Calculated properties

C1 Mo1 Si1 (I4mm), biaxially strained by +1% in the (001) plane by PET-MAD-S 1.6 (machine-learned potential) -> volume per atom 13 Å^3/atom
YSc₂InN₄ (yttrium scandium indium nitride) (I4/mmm), +1.5% uniaxial deformation along [100] by PBEsol -> volume per atom 13 Å^3/atom
Si2GeN4 (P1), +1% uniaxial strain along [010] by PBEsol -> volume per atom 11 Å^3/atom
Ba2 Cl1 P1 (R3̄m), +1.6% uniaxial deformation along [112̄0] by r²SCAN -> volume per atom 36 Å^3/atom; vs observed: unstrained Ba2 Cl1 P1 (R-3m): volume = 35.15 Å³/atom (diffraction)
D019 Fe₃Sn (P6₃/mmc) by CHGNet 0.3.0 (machine-learned potential) -> volume per atom 14 Å^3/atom; vs observed: volume = 13.98 Å³/atom (diffraction)
CdBe4Au3 (R3) by MACE-MPA-0 (machine-learned potential) -> volume per atom 13 Å^3/atom
PbSrTi₂O₆ (lead strontium titanium oxide) (P6̄m2) by SevenNet-l3i5 (machine-learned potential) -> volume per atom 14 Å^3/atom
Bi₂S₃ (bismuth sulfide) (R3̄m), biaxially strained by -1.5% in the (0001) plane by r²SCAN+D3(BJ) -> volume per atom 26 Å^3/atom; vs observed: unstrained Bi2S3 (Pnma): volume = 25.35 Å³/atom (diffraction)
YSc₂In₂N₅ (yttrium scandium indium nitride) (R3̄m), biaxially strained by -1% in the (112̄0) plane by MACE-MPA-0 (machine-learned potential) -> volume per atom 13 Å^3/atom
Cd1 Pb1 Se1 Te1 (R3m), at 1.5 GPa by LDA -> volume per atom 26 Å^3/atom
Cu₃Ge (copper germanide) (Pm3̄m) by LDA -> volume per atom 12 Å^3/atom
GaTaC₂ (gallium tantalum carbide) (P6₃mc) by PET-OMAD-S (machine-learned potential) -> volume per atom 13 Å^3/atom
InGa₂As₃ (indium gallium arsenide) (I4̄m2), biaxially strained by +2.4% in the (001) plane by PBEsol -> volume per atom 25 Å^3/atom
hcp Ni (P63/mmc), started as hcp by EAM (force field) -> volume per atom 11 Å^3/atom; vs observed: Ni (Fm-3m): volume = 10.94 Å³/atom (diffraction)
K2S (Fm-3m) by PET-MAD-S 1.6+D3(BJ) (machine-learned potential) -> volume per atom 33 Å^3/atom; vs observed: volume = 33.65 Å³/atom (diffraction)
Cd7 S4 Te4 Zn1 (R3m), +1% uniaxial deformation along [0001] by PET-OMat-S (machine-learned potential) -> volume per atom 30 Å^3/atom
In₂Al₃As₅ (indium aluminum arsenide) (R3m) by LDA -> volume per atom 24 Å^3/atom
InGaO3 (Cm), +1.5% uniaxial strain along [010] by PET-OMAD-S (machine-learned potential) -> volume per atom 12 Å^3/atom; vs observed: unstrained InGaO3 (P63/mmc): volume = 11.42 Å³/atom (diffraction)
CaSrPb2O6 (P4/mmm) by PBEsol -> volume per atom 15 Å^3/atom
TiSn₂Se₆ (titanium tin selenide) (R3̄), biaxially strained by -0.5% in the (0001) plane by LDA -> volume per atom 23 Å^3/atom
zincblende HfN, biaxially strained by +1.2% in the (001) plane by PBE -> volume per atom 15 Å^3/atom; vs observed: unstrained HfN (Fm-3m): volume = 11.53 Å³/atom (diffraction)
Sb1 Se4 Ta1 (P6̄m2), biaxially strained by -2% in the (0001) plane by rev-vdW-DF2 -> volume per atom 24 Å^3/atom
Al4 As2 P1 Sb1 (I4̄), biaxially strained by +1.6% in the (001) plane by PBEsol -> volume per atom 24 Å^3/atom
O4 Si1 Sn1 (R3̄m) by rigid-ion Morse (force field) -> volume per atom 22 Å^3/atom
Ni₂AuSb (nickel gold antimonide) (Fm3̄m) by MACE-MPA-0 (machine-learned potential) -> volume per atom 15 Å^3/atom
La₂PtAuAl₆ intermetallic (Cm), at 2 GPa by SevenNet-0 (machine-learned potential) -> volume per atom 20 Å^3/atom
Ga2 Se1 Te1 (P6̄m2), at 4 GPa by rVV10 -> volume per atom 26 Å^3/atom
PdPtSn₈ intermetallic (C222), +3% uniaxial deformation along [100] by PET-MAD-S 1.6 (machine-learned potential) -> volume per atom 24 Å^3/atom
LaPtAl3 (I4mm) by PET-MAD-S 1.6 (machine-learned potential) -> volume per atom 20 Å^3/atom
alpha-CsSnI3 (Pm-3m) by PBE -> volume per atom 51 Å^3/atom; vs observed: CsSnI3 (Pnma): volume = 43.59 Å³/atom (300 K, diffraction)
TiTaNbN₃ (titanium tantalum niobium nitride) (Imm2), +1% uniaxial deformation along [010] by PBEsol -> volume per atom 10 Å^3/atom
PtAuZn₂Ge₂ (platinum gold zinc germanide) (R3̄m) by PBE -> volume per atom 19 Å^3/atom